DFT results

Compound	Symmetry	System	measured	Theory	Volume [Å³/atom]
hexagonal Mo₂CGe	No. 187	-	-	GGA-PBE	13.0
tetragonal rutile tin(IV) oxide	-	biaxial ε∥ = -1%, (001) plane	unstrained SnO2 (P42/mnm): volume = 11.97 Å³/atom (diffraction)	r²SCAN	11.9
fcc palladium	-	under 8 GPa pressure	Pd (Fm-3m) at ambient pressure: volume = 14.71 Å³/atom (diffraction)	GGA-PBE	14.7
cubic perovskite caesium calcium fluoride	-	under 2 GPa pressure	-	GGA-PBEsol	17.6
hexagonal LiO	P63/mmc	+1.5% biaxial strain in the (11-20) plane	unstrained LiO (P63/mmc): volume = 8.47 Å³/atom (diffraction)	GGA-PBEsol	8.2
cooperite (platinous sulfide)	-	-	volume = 18.36 Å³/atom (diffraction)	PET-OMat-S (machine-learned potential)	19.0
zinc-blende CdTe	F-43m	-1.5% biaxial strain in the (110) plane	unstrained CdTe (F-43m): volume = 34.01 Å³/atom (diffraction)	PET-OMAD-S (machine-learned potential)	33.7
B2 IrAl	-	-	-	GGA-PBEsol	13.4